Computed values

At the HSE06 level, InB3P2As2 [Cm] shows a volume of 15.6 Å³/atom.

According to MACE-MPA-0 (machine-learned potential), cubic TiCrNiAl [F-43m] ([001] axis strained uniaxially by -2.4%) has a volume of 13.3 Å³/atom.

According to PBEsol, tetragonal VMnGa [I4mm] ([001] axis strained uniaxially by -0.75%) has a volume of 12.3 Å³/atom.

According to PET-OMAD-S (machine-learned potential), cubic Sr3BiO [Pm-3m] has a volume of 26.9 Å³/atom.

At the PET-OMat-S (machine-learned potential) level, tetragonal Pb5C4Ge [I-4m2] (+0.5% isotropic strain within the (001) plane) shows a volume of 21.8 Å³/atom.

At the rev-vdW-DF2 level, tetradymite-type Bi2Te2Se [R-3m] shows a volume of 33.9 Å³/atom.

At the LDA level, Be4Se3O [P-43m] (-1% uniaxial strain along [110]) shows a volume of 13.4 Å³/atom.

At the PBEsol level, orthorhombic Sr2Cu2Al [Immm] shows a volume of 23.9 Å³/atom.

At the LDA level, orthorhombic Ga2TaAsO8 [Cmmm] (-1.2% isotropic strain within the (010) plane) shows a volume of 9.9 Å³/atom.

At the r²SCAN+D3(BJ)-ATM level, CuAu-ordered CuInTe2 shows a volume of 29.9 Å³/atom. Experiment gives CuInTe2 (I-42d) a volume of 29.33 Å³/atom (diffraction).

At the PBEsol level, B5N4P [I-4] (+2.4% uniaxial strain along [001]) shows a volume of 7.0 Å³/atom.

At the PBEsol level, cubic LiZrRuBi [F-43m] shows a volume of 17.1 Å³/atom.